Simulation summary

gaspéite (nickel carbonate)
functional: PET-OMat-S (machine-learned potential)
atomic volume: 9.3 A^3/atom
experimental value: volume = 9.05 Å³/atom (diffraction)

rhombohedral germanium selenide, under an applied pressure of 2 GPa
functional: r2SCAN
atomic volume: 22.3 A^3/atom
experimental value: GeSe (Pnma) at ambient pressure: volume = 22.57 Å³/atom (diffraction)

IrSe₂ (iridium diselenide) in P3̄m1
functional: rev-vdW-DF2
atomic volume: 20.2 A^3/atom
experimental value: IrSe2 (Pnma): volume = 19.35 Å³/atom (diffraction)

SnZnCu₂S₃Se in P1
functional: PBEsol
atomic volume: 20.2 A^3/atom

NbInSr₂O₆ in P4/mmm
functional: SevenNet-0 (machine-learned potential)
atomic volume: 14.3 A^3/atom
experimental value: NbInSr2O6 (P21/c): volume = 13.36 Å³/atom (diffraction)

ZnLiAgS₂ in I4̄m2
functional: WC
atomic volume: 16.9 A^3/atom

Mo (molybdenum) in Im3̄m
functional: AM05
atomic volume: 15.3 A^3/atom
experimental value: volume = 15.59 Å³/atom (diffraction)

ordered In₀.₇₅Ga₀.₂₅As in Cm
functional: MACE-MPA-0 (machine-learned potential)
atomic volume: 28.3 A^3/atom

ordered InGa₀.₅Al₀.₅O₃ in R3, under an applied pressure of 5 GPa
functional: PBE
atomic volume: 10.7 A^3/atom

cubic lithium antimonide
functional: LDA
atomic volume: 16.4 A^3/atom
experimental value: volume = 17.75 Å³/atom (diffraction)

ordered Ba₀.₅Ca₀.₅TiO₃ in P4/mmm
functional: r2SCAN
atomic volume: 12.1 A^3/atom

Hf2SSeTe2 in P3m1
functional: rev-vdW-DF2
atomic volume: 26.7 A^3/atom

Cd₇S₆Se in R3m
functional: PET-OMAD-S (machine-learned potential)
atomic volume: 25.2 A^3/atom

Ti₂Ni in Fm3̄m
functional: PBE
atomic volume: 16.7 A^3/atom
experimental value: Ti2Ni (Fd-3m): volume = 15.11 Å³/atom (diffraction)

ScAu2FeO4 in C2/m, +1% biaxial strain in the (001) plane
functional: PBE
atomic volume: 13.6 A^3/atom

ordered Hf₀.₅Ti₀.₅Si in P2₁/m, -1.6% axial strain in the [100] direction
functional: PET-OMAD-S (machine-learned potential)
atomic volume: 15.5 A^3/atom